DFT results

LiAgF$_{2}$ [P6$_{3}$/mmc]; PET-MAD-S 1.6 (machine-learned potential); energy of formation -2.17 eV per atom
rhombohedral MgZnSnGeO₆ [No. 146]; DFT-PBE (remark: doubtful: it includes the strain energy of another functional's geometry); energy of formation -1.79 eV per atom
Pt$_{2}$GeSi [Pm]; DFT-r2SCAN (remark: doubtful: it includes the strain energy of another functional's geometry); energy of formation -0.58 eV per atom
Mg$_{2}$SnSiN$_{4}$ [Pc]; DFT-PBE (remark: doubtful: it includes the strain energy of another functional's geometry); energy of formation -0.63 eV per atom
InGaSc2O6 [Cm]; MACE-MPA-0 (machine-learned potential); energy of formation -2.69 eV per atom
B1 ZrN; AM05 (remark: doubtful: it includes the strain energy of another functional's geometry); energy of formation -2.05 eV per atom [experimental value: formation enthalpy -87 kcal/mol (298 K)]
GeSiO4 [Cmmm]; PBE+D3 (remark: doubtful: it includes the strain energy of another functional's geometry); energy of formation -2.16 eV per atom
InAlTe$_{2}$ [P$\bar{6}$m2]; PET-OMat-S+D3(BJ) (machine-learned potential); energy of formation -0.27 eV per atom
Li4Cu2AgAl [R-3m]; DFT-PBEsol; energy of formation -0.03 eV per atom
CsTlPb2Br6 [Pmn21]; PET-OMAD-S (machine-learned potential); energy of formation -1.19 eV per atom
KLi$_{4}$TaO$_{5}$ [P$\bar{1}$]; SevenNet-0 (machine-learned potential); energy of formation -2.31 eV per atom
delta′-Ti$_{2}$N; PET-OMAD-S (machine-learned potential); energy of formation -1.48 eV per atom [experimental value: Ti2N (P42/mnm): formation enthalpy -397.4 kJ/mol, or -1.373 eV/atom (handbook value quoted as experimental)]
Sr$_{5}$CaSnGeO$_{2}$ [Amm2]; DFT-PBEsol; energy of formation -1.54 eV per atom
WMoS$_{3}$Se [Cm], freestanding sheet, 1 layer; PET-MAD-S 1.6 (machine-learned potential) (remark: doubtful: it includes the strain energy of another functional's geometry); energy of formation -0.88 eV per atom
CoRhAl4 [R-3m]; DFT-PBE; energy of formation -0.49 eV per atom
MnPS$_{3}$ [C2/m]; rev-vdW-DF2 (remark: not the ground state); energy of formation -0.45 eV per atom